- LiTiPdAl [F-43m]: HSE06 hybrid DFT calculated band gap 1.14 eV
- Cs2PdBr4 [C2/m]: r2SCAN meta-GGA volume 41.4 Å³ per atom
- CuTaSe2 [P63mc]: r2SCAN meta-GGA mass that the first step gives off as Se 5.6 %
- LuCuS2 [P21/c]: GGA-PBE volume 18.1 Å³ per atom [expt.: LuCuS2 (Pnma): volume = 20.06 Å³/atom (diffraction)]